How well do first-principles methods describe NaInCr2O8·2H2O (C2/m)?

### Volume
| source | value | notes |
|---|---|---|
| DFT (r2SCAN) | 11.35 Å³/atom | calculated |
| lab | 11.40 Å³/atom | 293 K, diffraction |